Calculated properties

Formula & Space group & System & Functional & Atomic volume [Å3/atom] & experiment \\
\hline
CrB-type ScSi & Cmcm & +1% biaxial strain in the (100) plane & DFT (PBEsol) & 17.9 & - \\
CsAuO & I4/mmm & - & r2SCAN meta-GGA & 27.0 & volume = 26.54 Å³/atom (diffraction) \\
GaB4As3PSb & P1 & -1% biaxial strain in the (100) plane & r2SCAN meta-GGA & 15.4 & - \\
NbGeO$_{4}$ & I$\bar{4}$ & - & MACE-MPA-0 (machine-learned potential) & 22.0 & - \\